VWO5 in I4mm, at 6 GPa | DFT (PBE) (remark: doubtful) | magnetic moment 0.02 μB per atom
tetragonal SnZrO4 in P-4m2, #115 | DFT (PBEsol) | calculated smallest direct gap 1.760 eV
trigonal titanium(IV) oxide (TiO2) in P3_121, #152 | Buckingham (force field) | volume 21.4 Å³ per atom; vs measured: TiO2 (P42/mnm): volume = 10.40 Å³/atom (diffraction)
triclinic AlScGa2O6 in P1, #1 | PBE0+D3(BJ)-ATM | calculated smallest direct gap 5.824 eV
L10 iron platinum | PET-OMat-S (machine-learned potential) | shear modulus (Hill average) 144.6 GPa | Young's modulus (Hill average) 363.8 GPa | elastic constant C11 504.9 GPa | elastic constant C12 102.1 GPa | elastic constant C13 181.6 GPa | elastic constant C33 331.2 GPa
CdMn3Ru4O12 in Im-3 | r2SCAN meta-GGA | largest spin moment on one atom 3.930 μB
trigonal Sn2Si in P3m1, #156 | DFT (PBE) | calculated band gap 0.00 eV
Hf3TiC4 in Pm-3m | DFT (PBEsol) | bulk modulus 255 GPa
CdZnSSe in P3m1 | DFT (PBE) | formation energy -0.65 eV per atom
B2 RuTa in Pm-3m | DFT-LDA | density of states within about 0.2 eV of the Fermi level 1.565 states/eV per atom | mean Fermi velocity 3.336 10⁵ m/s
In3PAsSb in Cm | r²SCAN+D3(BJ) (remark: doubtful: it includes the strain energy of another functional's geometry) | formation energy -0.30 eV per atom
orthorhombic Ga2InSb3 in Imm2, #44 | DFT-LDA | volume 29.7 Å³ per atom
orthorhombic InAg in Imma, #74 | DFT (PBEsol) | density of states within about 0.4 eV of the Fermi level 0.315 states/eV per atom
trigonal Al2Ti4CN in P-3m1, #164, -3.6% biaxial strain in the (10-10) plane, other dimensions held | DFT (PBEsol) | mean distance to the nearest neighbour 2.207 Å | shortest distance from C to its first shell of neighbours 2.042 Å | longest distance from C to its first shell of neighbours 2.069 Å
trigonal ordered HgS0.5Se0.5 in P3m1, #156 | DFT (PBE) | formation energy -0.15 eV per atom
monoclinic AgLiCO3 in Cc, #9 | DFT (PBEsol) | lattice constant a 9.041 Å | lattice constant b 5.260 Å | lattice constant c 6.158 Å | density 4.374 g/cm³ | mean distance to the nearest neighbour 1.553 Å | β of the conventional cell 115.0 °